formula & symmetry & system & functional & largest on-site spin moment [Bohr magnetons] & measured \\
\hline
Ba2 F6 Fe1 & Cmce, #64 & - & PBE+U & 3.770 & Ba2 F6 Fe1 (I4/mmm): ordered moment = 3.46 μB (for Fe, 4.2 K) \\
MnGeO3 ilmenite & - & at p = 5 GPa & PBEsol & 4.361 & MnGeO3 (R-3) at ambient pressure: ordered moment = 4.6 μB (for Mn, 4.2 K, time-of-flight neutron powder diffraction) \\
Pb2NiGe2O7 & P21212 & - & r²SCAN & 1.690 & - \\
Gd1 N2 Y1 & P-6m2, #187 & at p = 10 GPa & revPBE & 6.885 & - \\
Ni1 O4 Tl2 & Pnma, #62 & - & PBE+U & 1.760 & - \\
Lu1 O6 Sr2 V1 & Fm-3m, #225 & - & r²SCAN & 0.000 & - \\
Co3 Pt1 S2 Sn1 & R-3m, #166 & - & LDA & 0.672 & - \\
Li7 Mn4 O12 Rh1 & C2, #5 & - & PBEsol & 3.084 & - \\